Simulation summary

Q: What does r2SCAN give for LaAgCuAl₃ (P6̄m2, No. 187)?
A: The ρ_0λ along c is 21.73 10⁻¹⁶ Ω m².

Q: What does PBEsol give for AlCoB (P4/nmm)?
A: The C33 is 369.0 GPa, the C44 is 128.4 GPa, the ħω_p (directional average) is 5.239 eV, the Drude ħω_p (ab-plane component) is 5.378 eV, the bare c-axis plasma frequency ω_p,c is 4.950 eV and the ⟨ρλ⟩ (orientational average) is 10.34 10⁻¹⁶ Ω m².

Task: estimate the HSE06+D3 result for α-N (Pa-3) (remark: doubtful: two programs disagree under rev-vdW-DF2).
Answer: theoretical energy gap 9.57 eV
Experiment gives N2 (Pa-3) an optical gap of 8.5 eV (film, 6 K, VUV absorption).

Task: estimate the PET-OMat-S (machine-learned potential) result for KBTiO₄ (I4̄, No. 82).
Answer: lowest optical-branch frequency at the BZ center (negative for an imaginary mode) 47.11 cm⁻¹